DFT results

Calculations on cubic SrTiO3 (space group Pm-3m) (-1.5% uniaxial strain along [001], other dimensions held) with AM05 (remark: without LO-TO splitting) yield a highest zone-center phonon of 564 cm⁻¹. Measurements on unstrained SrTiO3 (cubic perovskite, Pm-3m) find a highest zone-centre phonon of 546 cm⁻¹ (earlier experimental reports).

With GFN1-xTB (tight binding), we obtain for fluorite-type cobalt disilicide (space group #225) (-1% [111] uniaxial strain) (remark: without LO-TO splitting) a highest zone-center phonon of 342 cm⁻¹.